Computed values

Cr3TeI7 (P3m1) by HSE06 -> theoretical VBM–CBM gap 1.32 eV
Zn7Ta8MoO28 (P1, triclinic) by r2SCAN -> max. atomic moment 1.88 μ_B, magnetic polarization J 0.00 T, energy gain of the FM state over the most stable alternative spin configuration -2 meV per magnetic atom
MgZn2Te3 (Cc, monoclinic), Ni interstitial defect by r²SCAN+rVV10, against HSE06's band edges -> donor energy level below the bottom of the conduction band 1.66 eV, energy separation between the deepest defect level and the nearest band edge 0.92 eV
Mn5Co6Ge (Immm, orthorhombic) by r2SCAN -> ρ 8.45 g/cm³, signed distance to the hull of all other phases (positive above) 46 meV atom⁻¹, cohesive energy Ec 4.20 eV/atom, D(EF) 0.53 per eV per atom
Bi2InS4Cl (C2/m, monoclinic) by r²SCAN+rVV10 -> bulk modulus B0 49 GPa
MnMo3Sb4O4F36 (P1) by r²SCAN+rVV10 -> ρ 3.91 g/cm³, signed distance to the hull of all other phases (positive above) 38 meV atom⁻¹, cohesive energy Ec 4.03 eV/atom
Cu2PSe3 (Pnnm) by r²SCAN+rVV10 -> theoretical VBM–CBM gap 0.85 eV
Sr3Ti3O8 (P4/mmm, tetragonal), (0 0 1) surface plane by r2SCAN -> r2SCAN-calculated energy of nondissociative adsorption of H2 -0.22 eV
Zr7N8 (P-1, triclinic), isolated Rh solute atom by r2SCAN -> solution energy of Rh 1.91 eV, E_sol(Rh) at the solubility limit 2.31 eV, Rh-induced volume change per dopant atom 0.7 Å3
Sr15CaY8Ta8O48 (I-4, tetragonal) by r2SCAN -> theoretical VBM–CBM gap 4.41 eV
CaTi2O5 (Pmmn, orthorhombic), substitutional Sb impurity at the Ti site by r²SCAN, against HSE06's band edges -> donor energy level below the bottom of the conduction band 1.12 eV, acceptor ionization energy 3.71 eV, energy separation between the deepest defect level and the nearest band edge 1.12 eV
Fe3GaGe2 (P6/mmm, hexagonal), (20-21) surface plane, slab: large by RPBE -> O adsorption energy (RPBE) -0.093 eV
K2MgSnTe4 (I-42m, tetragonal), (1 0 0) surface plane by r²SCAN+rVV10 -> VBM depth below vacuum 5.73 eV
orthorhombic AgInS2, neutral vacant S site by r2SCAN -> change in total supercell magnetisation on introducing a vacancy 0.00 μ_B
Ti4GaN2 (P63/mmc, hexagonal), (0001) surface plane by r2SCAN -> E_vac − EF 4.50 eV
TaNb8 (I4/mmm, tetragonal), isolated Cu solute atom by r2SCAN -> solution energy of Cu 0.47 eV, E_sol(Cu) at the solubility limit 0.50 eV, Cu-induced volume change per dopant atom -5.9 Å3, enthalpy of solution at saturation relative to that from the pure element 0.03 eV
Zn7BeTi8N16 (P1) by r²SCANh -> average volume per atom 11.6 Å³/atom
CaB2O4-I, compare: structure by PBEsol -> V_PBEsol 10.93 Å³/atom, E_form at the PBEsol level -2.760 eV/atom [experimental value: volume = 10.98 Å³/atom (diffraction), formation enthalpy = -2030.9 kJ/mol, or -3.007 eV/atom (single crystal, 298 K)]
BaCu2Ga (R-3m, rhombohedral), (10-17) surface plane by PBEsol -> surface energy γ 0.87 J m-2
theta-Al2O3 by r2SCAN -> theoretical VBM–CBM gap 5.55 eV [experimental value: band gap = 7.4 eV (θ)]
γ-Ti3O5 (C2/c), (112) surface by r²SCAN+rVV10 -> E_vac − EF 4.12 eV
CaZnSe2 (P-4m2, tetragonal) by r²SCAN+rVV10, without spin-orbit coupling, at 300 K -> DOS effective mass of electrons mde 0.22 m_e, hole density-of-states effective mass 3.64 m_e
TaFeSi (Pnma, orthorhombic) by r²SCAN+rVV10 -> total magnetic moment per atom 0.00 μB/atom
Hf7MoO16 (P1, triclinic) by r2SCAN -> ρ 10.04 g/cm³, signed distance to the hull of all other phases (positive above) 51 meV atom⁻¹, cohesive energy Ec 7.52 eV/atom